Within r2SCAN meta-GGA, tetragonal Cu₄Au₂Al (space group I4/mmm) is found to have a mean imaginary part of the interband dielectric function from 800 to 2500 nm of 42.
orthorhombic Sc₅ZrNi₆ (space group Cmmm) was studied in r2SCAN meta-GGA, where its ε_2^inter(0.5 eV) equals 20, its ε_2^inter(0.75 eV) equals 15, its ε_2^inter(1 eV) equals 17, its ε_2^inter(1.25 eV) equals 11, its ε_2^inter(1.5 eV) equals 7.7 and its ε_2^inter(2 eV) equals 7.9.
Within r²SCAN+rVV10, triclinic C₈H₂₀N₁₄Ni (space group P1̄) is found to have an average volume per atom of 8 Å³ per atom. As measured, it has a volume of 8.55 Å³/atom (293 K, diffraction).
rhombohedral Ba₂MnTiO₆ (space group R3̄m) was studied in r²SCAN+U, where its shear modulus G equals 78.1 GPa, its Young's modulus equals 198 GPa, its Poisson coefficient equals 0.26, its crystal density equals 6.03 g cm⁻³, its bulk modulus B equals 140 GPa and its A_U equals 0.29.
orthorhombic MgNiGa (space group Imma) was studied in r2SCAN meta-GGA, where its ΔE_f equals -0.4 eV atom⁻¹.
Within r2SCAN meta-GGA, the 119Sn Mössbauer spectrum of orthorhombic Mg₈In₃Sn₂ (space group Cmmm) is found to have a Sn isomer shift relative to CaSnO₃ or SnO₂ of 1.87 mm/s, a ΔE_Q(Sn) of -0.55 mm/s, a principal EFG component V_zz at the Sn site of 6.59 ×10²¹ V/m² and a quadrupole asymmetry parameter for tin of 0.24.
Within r2SCAN meta-GGA, monoclinic Nd₃Si₂O₈Cl (space group C2/c) is found to have a ratio of bulk to shear moduli (K/G) of 2.23, a speed of sound (longitudinal) of 5.85 km s⁻¹, a shear-wave speed c_s of 3.10 km s⁻¹, an average acoustic velocity of 3.47 km s⁻¹, a T_D of 427 K and a minimum lattice contribution to the thermal conductivity of 1.2 W m-1 K-1.
Within r2SCAN meta-GGA, rhombohedral Hf₂CuGa₃ (space group R3̄m) is found to have an unscreened intraband plasma energy of 3.75 eV, a minimum unscreened ħω_p over polarizations of 3.43 eV, an energy of the lowest-lying plasmon of 16.10 eV, a solar absorptance of an opaque sample of 46 %, a daylight transmission at 10 nm thickness of 24 % and a hyperbolic window width of 0.00 eV.
Within r2SCAN meta-GGA, orthorhombic GdCuSi₂ (space group Cmcm) is found to have an orbital-resolved DOS at E_F for Gd 5d (eV⁻¹ per Gd atom) of 0.28, an orbital-resolved DOS at E_F for Gd 4f (eV⁻¹ per Gd atom) of 0.066, an orbital-resolved DOS at E_F for Cu 3d (eV⁻¹ per Cu atom) of 0.059 and an orbital-resolved DOS at E_F for Si 3p (eV⁻¹ per Si atom) of 0.16.
FeNiIr2 (space group I4/mmm) was studied in r2SCAN meta-GGA, where its unscreened intraband plasma energy equals 4.28 eV, its minimum unscreened ħω_p over polarizations equals 3.69 eV, its −ε_1/ε_2 at 633 nm equals 0.44, its solar absorptance of an opaque sample equals 26 %, its daylight transmission at 10 nm thickness equals 10 % and its hyperbolic window width equals 0.00 eV.
orthorhombic SrY₂S₄ (space group Cmcm) was studied in r²SCAN+rVV10, where its ΔE_f equals -2.5 eV atom⁻¹.
Within r2SCAN meta-GGA, rhombohedral MgRhF₆ (space group R3̄) is found to have an in-plane electron effective mass m*_ab of 9.1 m₀ and an electron effective mass along [001] of 6.0 m₀.
monoclinic indium orthotantalate (space group C2/m) was studied in r2SCAN meta-GGA, where its Ta–O nearest-neighbor distance equals 1.81 Å and its In–O nearest-neighbor distance equals 2.06 Å.
Within r2SCAN meta-GGA, orthorhombic FePd₂Se₂ (space group Ibam) is found to have an orbital-resolved DOS at E_F for Fe 3d (eV⁻¹ per Fe atom) of 0.55, an orbital-resolved DOS at E_F for Pd 4d (eV⁻¹ per Pd atom) of 0.43 and an orbital-resolved DOS at E_F for Se 4p (eV⁻¹ per Se atom) of 0.40.
Within r²SCAN+U, monoclinic InV₂O₆ (space group C2) is found to have a mean In Bader volume of 11.6 Å³, a mean V Bader volume of 6.4 Å³ and a mean O Bader volume of 12.1 Å³.
Within r²SCAN+rVV10, cubic CaLa₃N (space group Pm3̄m) is found to have a number of interstitial electrons per formula unit of 0.02.
Within r²SCAN+U+rVV10, monoclinic TlMnInCl₄ (space group P2₁/m) is found to have a conduction-band effective mass of 0.60 m₀.
triclinic C₁₁H₁₈N₂O₃S₂ (space group P1̄) was studied in r²SCAN+rVV10 shifted to the HSE06 gap, where its energy at which direct absorption first reaches 1 per micrometre equals 4.14 eV, its computed absorption onset relative to the band gap equals 0.02 eV, its energy at which direct absorption first reaches 10 per micrometre equals 4.53 eV, its direct absorption coefficient at 589 nm equals 0.00 per μm and its photovoltaic efficiency limit of a 0.5 μm film from direct optical transitions equals 0.0 %.
Within r²SCAN+rVV10, monoclinic Y₆GaTe₃Se₂ (space group C2/m) is found to have an ε_2^inter(3 eV) of 5.4 and an ε_2^inter(5 eV) of 8.2.
Within r2SCAN meta-GGA, Y5Ga2Si2 (space group Cmce) is found to have a plasma frequency ω_p of 2.14 eV, a v_F,rms of 2.32 ×10⁵ m/s, a ρλ of 27.2 ×10⁻¹⁶ Ω m², a lowest plasma frequency ω_p of 1.95 eV, a maximum plasma frequency of 2.25 eV and a ρλ product along the best axis of 24.4 ×10⁻¹⁶ Ω m².
Sr2ScPd4Sb3 (space group P-4m2) was studied in r2SCAN meta-GGA, where its L* equals 72, its redness (a*) equals 2, its CIELAB b* equals 5 and its chroma (C*_ab) equals 5.
Within r2SCAN meta-GGA, monoclinic Cs₃Rb₂ReO₆ (space group C2/m) is found to have an abs(C_Q) for Re of 205 MHz and a highest zero-field quadrupole resonance frequency of the Re nuclei of 61.5 MHz.
FePtO4 (space group I41md) was studied in HSE06 hybrid DFT, where its computed electronic band gap equals 0.0 eV.
Within r²SCAN+SOC, monoclinic C₁₁H₁₆Ag₄I₄N₄ (space group P2/c) is found to have a spin-splitting energy ΔE (VB) of 0.00 meV, a valence-band spin-splitting strength α_v of 0.00 eV Å, a SOC-induced conduction-band spin splitting of 0.00 meV and a spin-splitting parameter α of the conduction band of 0.00 eV Å.
Within r2SCAN meta-GGA, tetragonal NbCuSi (space group I4/mmm) is found to have a C11 of 304 GPa, a C12 of 140 GPa, a C13 of 134 GPa, a C33 of 326 GPa, a C44 of 110 GPa and a C66 of 169 GPa.
Within r2SCAN meta-GGA, orthorhombic Y₂CoGe₆ (space group Amm2) is found to have an average net Bader charge per Y atom of 1.66 e, an average net Bader charge per Co atom of -0.59 e and an average net Bader charge per Ge atom of -0.46 e.
Within r2SCAN meta-GGA, cubic Li₄Ag₃CaF₁₂ (space group Im3̄) is found to have a mean Li Bader volume of 2.7 Å³, a mean Ag Bader volume of 15.0 Å³, a mean Ca Bader volume of 11.7 Å³ and a mean F Bader volume of 12.2 Å³.
monoclinic HfZrTiNi₃PdAs₄ (space group Pm) was studied in r2SCAN meta-GGA, where its abs(C_Q) for Zr equals 14.3 MHz, its highest zero-field quadrupole resonance frequency of the Zr nuclei equals 4.26 MHz, its principal EFG component V_zz at the Ti site equals -0.99 ×10²¹ V/m², its quadrupole asymmetry parameter for titanium equals 0.94, its abs(C_Q) for Ti equals 5.91 MHz and its highest zero-field quadrupole resonance frequency of the Ti nuclei equals 1.15 MHz.
Within r²SCAN+U, triclinic Cu₇V₆O₁₉ (space group P1̄) is found to have a ratio of bulk to shear moduli (K/G) of 4.04, a speed of sound (longitudinal) of 6.22 km s⁻¹, a shear-wave speed c_s of 2.68 km s⁻¹, an average acoustic velocity of 3.03 km s⁻¹, a T_D of 412 K and a minimum lattice contribution to the thermal conductivity of 1.3 W m-1 K-1.
Within HSE06 hybrid DFT, RbMgBi (space group P4/nmm) is found to have a computed min. direct gap of 1.00 eV, a computed band gap including spin-orbit coupling of 0.32 eV and a computed direct gap E_g,dir with spin-orbit coupling included of 0.39 eV.
rhombohedral Y₃Co₈Cu (space group R3m) was studied in r2SCAN meta-GGA, where its crystal density equals 7.60 g cm⁻³.
Within r²SCAN+rVV10, orthorhombic NaLuCl₄ (space group Pbcn) is found to have a ratio of bulk to shear moduli (K/G) of 2.14, a speed of sound (longitudinal) of 3.19 km s⁻¹, a shear-wave speed c_s of 1.71 km s⁻¹, an average acoustic velocity of 1.91 km s⁻¹, a T_D of 192 K and a minimum lattice contribution to the thermal conductivity of 0.42 W m-1 K-1.